C15 ZrFe2 by DFT (r2SCAN) → Zr spin moment 0.72 μB, Fe spin moment 2.51 μB [lab value: ordered moment = 0.32 μB (for Zr, opposite to the moments of iron, at 4.2 K, by polarised neutron diffraction, on a single crystal), ordered moment = 2.11 μB (single crystal, for Fe, 4.2 K, polarized and unpolarized neutron diffraction)]
L12 Zr3Al by r2SCAN0 → Zr spin moment 0.00 μB
ZrAu2 (I4/mmm) by optB86b-vdW → Zr spin moment 0.00 μB